* tetragonal AuCsS2 (P4/mbm, No. 127): PBEsol enthalpy of formation -0.62 eV atom⁻¹
* Hg3CdS2Se2 (Cmm2), on the lattice of Hg3ZnS2Se2: PBEsol (remark: without LO-TO splitting) highest-frequency Γ mode without LO–TO splitting 289 cm-1
* Ag2HgGeSe2Te2 (Fmm2): LDA enthalpy of formation -0.08 eV atom⁻¹
* monoclinic Br2S2Zr (C2/m, No. 12), biaxial ε_∥ = +2%, (001) plane: HSE06+D3 V/N 28.0 A^3/atom
* triclinic AlIn3O12Sc4 (P-1, No. 2): HSE06 Γ-point frequency of the computational cell's topmost phonon branch 686.1 cm-1
* tetragonal AgRh2Zn3 (P4/mmm, No. 123): SOGGA11 enthalpy of formation -0.27 eV atom⁻¹
* orthorhombic AsAuCs2 (Cmcm, No. 63), biaxial ε_∥ = +0.75%, (001) plane: r²SCAN softest optical mode frequency at q = 0 (negative if unstable) 31.92 cm-1
* hexagonal Ge2SiTi3W3 (P-62m, No. 189): HISS bulk modulus B 216 GPa
* monoclinic Cd2MgSe2Te2Zn (Cm, No. 8): MACE-MPA-0 (machine-learned potential) shear modulus (VRH average) 15.46 GPa, Hill-averaged Young's modulus 41.15 GPa, Γ-point frequency of the computational cell's topmost phonon branch 267.7 cm-1, mixing enthalpy with respect to Cm MgZnCd2Te4 and Cm MgZnCd2Se4 25.19 meV/atom, Hill-averaged Poisson ratio 0.331, speed of sound (longitudinal, polycrystalline) 3.539 km s⁻¹
* rhombohedral H4La2S (R-3m, No. 166): PBEsol softest optical mode frequency at q = 0 (negative if unstable) 86.54 cm-1, direction-averaged optical dielectric constant 7.371, directionally averaged long-wavelength refractive index 2.715, optical anisotropy Δn (n_e − n_o) -0.101
* tetragonal CuInTe2 (copper indium telluride) (I-42d, No. 122), -3% uniaxial deformation along [100]: PBEsol V/N 29.4 A^3/atom [expt.: unstrained CuInTe2 (I-42d): volume 29.33 Å³/atom (diffraction)]
* MgBe2Se3 (Cc): r²SCAN+D4 electron effective mass 0.38 m0
* tetragonal CGaLa2Ni (P4/mmm, No. 123): PBEsol enthalpy of formation -0.32 eV atom⁻¹
* trigonal Cs3F2I (P-3m1, No. 164): r²SCAN+SOC enthalpy of formation -2.47 eV atom⁻¹
* orthorhombic GeNi2Si5Sr2 (Amm2, No. 38), at a pressure of 6 GPa: BEEF-vdW V/N 16.7 A^3/atom
* Ca2SnSb2 (Immm): HSE06 softest optical mode frequency at q = 0 (negative if unstable) 60.80 cm-1
* tetragonal Al2HfN4Zn (I-42m, No. 121): vdW-DF2 enthalpy of formation -1.47 eV atom⁻¹
* KMg4SbBi2 (P4/mmm): LDA electron effective mass 0.35 m0
* HfPdZn2 (F-43m): optB86b-vdW density of states within about 0.2 eV of the Fermi energy 0.418 states/eV per atom, mean Fermi velocity ⟨v_F⟩ 4.822 10⁵ m/s
* monoclinic Cu2In2Se5Zn (Cm, No. 8): SevenNet-0 (machine-learned potential) bulk modulus B 50 GPa
* YLaAl2Si2 (P-3m1): LAK V/N 21.9 A^3/atom
* chalcopyrite AgAlSe2 (I-42d): HSE06 softest optical mode frequency at q = 0 (negative if unstable) 33.27 cm-1
* rhombohedral Al3RhS6 (R-3, No. 148): HSE06 calculated E_g^dir 2.187 eV
* wurtzite AlN (P63mc), -2.4% biaxial strain in the (10-10) plane: PBEsol+D3(BJ) total energy per atom referenced to zero strain 15.33 meV/atom, average in-plane stress (tensile positive) -9.779 GPa
* orthorhombic Cu3Si (tricopper silicide) (Pmm2, No. 25): mBEEF (remark: doubtful: it includes the strain energy of another functional's geometry) enthalpy of formation 0.01 eV atom⁻¹ [expt.: Cu3Si (phase not stated): formation enthalpy -13.6 kJ/mol]
* rhombohedral CrSiTe3 (chromium silicon telluride) (R-3, No. 148), +2.4% axial strain along [1-100] at fixed cross-section: LDA largest on-site spin moment 3.543 μ_B [expt.: unstrained CrSiTe3 (layered rhombohedral, R-3): ordered moment 2.86 μB (single crystal, for Cr, 2 K, dc magnetization)]
* WSe3 (Im-3): PBEsol calculated electronic band gap 0.00 eV
* monoclinic AlCl6Y (C2, No. 5): HSE06+BSE lowest direct exciton binding energy 1.453 eV, energy of the first bright exciton 4.761 eV, n(589 nm) with excitonic effects 1.889
* trigonal Hf3S6Se4Zr2 (P3m1, No. 156): PET-OMat-S+D3(BJ) (machine-learned potential) enthalpy of formation -1.55 eV atom⁻¹
* trigonal Cs6OS2 (P-3m1, No. 164): HSE06 calculated electronic band gap 3.04 eV
* Ag2CuSiSSe3 (Cm): r²SCAN+SOC density of states within about 0.2 eV of the Fermi energy 0.656 states/eV per atom
* KBiNb2O6 (P4mm): PBEsol density of states within about 0.2 eV of the Fermi energy 0.358 states/eV per atom, shear modulus (VRH average) 56.26 GPa, Hill-averaged Young's modulus 150.4 GPa, single-crystal elastic constant C11 212.2 GPa, single-crystal elastic constant C12 128.9 GPa, single-crystal elastic constant C13 87.74 GPa